rhombohedral CuCrTe2 in R3m, #160 by r2SCAN -> ΔE_f -0.30 eV atom⁻¹
monoclinic FePO4 in P21/c by r2SCAN+U -> modulus of rigidity 31 GPa, Young's modulus E 79 GPa
eta2-CuAl by r2SCAN -> imaginary part of the interband dielectric function averaged over 800–2500 nm 19.6, average 700–1350 nm optical absorption per particle volume for a small spherical nanoparticle in water 6.3 μm² per μm³, average 400–700 nm optical absorption per particle volume for a small spherical nanoparticle in water 10.7 μm² per μm³
tetragonal Tb4Se5 in I4/m, #87 by r2SCAN -> modulus of rigidity 41 GPa, Young's modulus E 102 GPa
trigonal Ta3W2Mo4 in P-3m1, #164 by r2SCAN+rVV10 -> volume 16.2 Å^3/atom
TlGdMo2O8 in Pbcn, (010) surface by r2SCAN+U -> surface energy per unit area 0.16 J/m^2
monoclinic CuInSeS in Cc, #9 by r2SCAN -> ΔE_f -0.60 eV atom⁻¹
rhombohedral Bi3AsTe6 in R3m, #160 by HSE06 -> theoretical band gap 0.68 eV
matlockite-type BaClF by rev-vdW-DF2 -> volume 23.1 Å^3/atom [experiment: volume 23.56 Å³/atom (diffraction)]
monoclinic CaAl2O4 in P21, #4 by MPB, on r2SCAN with the gap of HSE06 -> short-wavelength limit of anomalous group-velocity dispersion in a waveguide 657 nm
orthorhombic PbGa2O4 in Ama2, #40 by r2SCANh -> optical permittivity ε_opt 3.70, minimum optical phonon frequency at q = 0 38 cm-1, highest phonon frequency at Γ with the non-analytical term correction 811 cm-1
cubic Sc12Ni6In(1 1 0) surface in Im-3, #204 by r2SCAN -> vacuum work function 3.76 eV